First-principles data

- C49 HfGe2: HLE17 computed VBM–CBM gap 0.00 eV; vs experiment: band gap 0 eV (a metal, no gap)
- Co2Pd6Ni [Fmmm], (001) face, film thickness 11.4 Å: SevenNet-l3i5 (machine-learned potential) surface energy 1.63 J m⁻²
- RbCuH2 [Fd-3m]: MACE-MPA-0 (machine-learned potential) formation enthalpy -0.12 eV atom⁻¹
- NiPd3Pt4Sn4 [Cm]: r2SCAN formation enthalpy -0.40 eV atom⁻¹
- BaZrP2 [C2/m]: rev-vdW-DF2 DOS near EF (about ±0.4 eV) 0.225 states/eV per atom
- Ba2Mg2AsPO [Cmcm]: SevenNet-l3i5 (machine-learned potential) aggregate shear-wave velocity VS 2.422 km s⁻¹, θD from elastic constants 276.8 K
- ZrPbO4 [I41md]: MACE-MPA-0+D3(BJ) (machine-learned potential) formation enthalpy -2.24 eV atom⁻¹
- ZrMn2B2 [I4/mmm]: r2SCAN DOS near EF (about ±0.2 eV) 0.550 states/eV per atom, spin polarisation in the vicinity of the Fermi level 12.08 %, largest atomic spin magnetic moment 2.025 μB
- TaCu2 [P6/mmm], (11-20) face, film thickness 10.5 Å: HSE06 DOS near EF (about ±0.2 eV) 0.600 states/eV per atom
- Pt2CuIn4 [R-3m], (10-11) face, film thickness 7.4 Å: HSEsol computed VBM–CBM gap 0.00 eV
- Mg2PdAu6 [C2/m], (010) face, film thickness 5.9 Å: EAM (force field) surface energy 0.93 J m⁻²
- Pb6Sn2Te5S3 [Cm]: PBEsol mean atomic volume 30.1 Å3/atom
- TeSe2 [C2], Sb-for-Te substitution, 1 in every 8 substituted: rVV10 substitution energy -0.23 eV
- RhCo [I41/amd]: PBEsol c12 175.7 GPa, c13 176.3 GPa, c33 376.3 GPa, c44 168.4 GPa, largest atomic spin magnetic moment 1.444 μB, Poisson's ratio from the Hill-averaged bulk and shear moduli 0.272
- SrCa4Mg [P4/mmm]: PBEsol formation enthalpy -0.02 eV atom⁻¹
- AgSbS2 [P2/c], (001) face, film thickness 10.8 Å: HSEsol computed VBM–CBM gap 2.04 eV; vs experiment: bulk AgSbS2 (miargyrite, monoclinic, Cc): band gap 1.72 eV (powder, diffuse reflectance spectroscopy)